Calculated properties

Within PBEsol, Hf5ZrN6 (P-6m2) (at 16 GPa) is found to have a volume of 10.9 Å³ per atom.
A 2D sheet of HfZrS₂Se₂ (biaxial strain ε∥ = -2%) was studied in PBE, where its energy relative to the unstrained cell equals 9.183 meV/atom and its mean in-plane stress, positive in tension equals -1.915 N/m.
Within r²SCAN, a 2D sheet of hafnium selenide (HfSe₂) is found to have an ionization potential of 5.94 eV.
trigonal CaGaGeH (P3m1, trigonal) was studied in r²SCAN, where its volume equals 17.6 Å³ per atom. Measurements on it find a volume of 17.90 Å³/atom (diffraction).
Within revPBE, orthorhombic SbTaO₄ (Cmmm, orthorhombic) (remark: doubtful: it includes the strain energy of another functional's geometry) is found to have an energy of formation of -1.87 eV per atom.
Within PBE, monoclinic Si₂CO₆ (C2, monoclinic) (-1% axial strain in the [010] direction) is found to have a computed band gap of 6.13 eV.
fluorite-type PtAl2 (Fm-3m) was studied in TPSS, where its lowest optical phonon at the zone centre (negative if imaginary) equals 234.1 cm⁻¹.
Within PBEsol, tetragonal cobalt nickel silicide (CoNi₂Si₆) (I4/mmm, tetragonal) is found to have a density of states within about 0.2 eV of the Fermi level of 0.163 states/eV per atom.
Al3SbAs2 (P3m1) was studied in PBE+D2, where its energy of formation equals -0.31 eV per atom.
Within SevenNet-0 (machine-learned potential), Hg6Se5Te (P3m1) (on the lattice of Cd6Se5Te) is found to have an elastic constant C44 of 6.37 GPa, a Poisson's ratio (Hill average) of 0.433, a longitudinal speed of sound in a polycrystal of 2.666 km/s, a transverse speed of sound in a polycrystal of 0.917 km/s and an elastic Debye temperature of 98.87 K.
cubic Sr-Fe-Al compound Sr₃Fe₄Al₄ (I4̄3m, cubic) was studied in PBE, where its net moment equals 0.58 μB per atom.
rhombohedral magnesium zinc oxide (Mg₄Zn₃O₇) (R3̄m, rhombohedral) (-1.5% axial strain in the [11̄00] direction) was studied in rigid-ion Morse (force field), where its volume equals 9.3 Å³ per atom.
Within PBEsol, monoclinic gallium indium oxide (GaInO₃) (C2/m, monoclinic) is found to have a volume of 11.6 Å³ per atom. Experiment gives GaInO3 (P63/mmc) a volume of 11.42 Å³/atom (diffraction).
Within PBE+D3(BJ), rhombohedral Mg₂AsCl (R3m, rhombohedral) is found to have an energy of formation of -0.81 eV per atom.
Within SCAN, Pb2ZrTiO6 (Pmm2) (-0.5% biaxial strain in the (001) plane) (remark: doubtful) is found to have a hole mass (harmonic mean over directions) of 0.535 m_e.
Within r²SCAN, anatase-type SnO₂ (I4₁/amd, tetragonal) (biaxially strained by -1.2% in the (001) plane) (remark: without LO-TO splitting) is found to have a top optical phonon of 779 cm⁻¹. As measured, unstrained SnO2 (rutile, P42/mnm) has a highest zone-centre phonon of 779.2 cm⁻¹ (powder, Raman).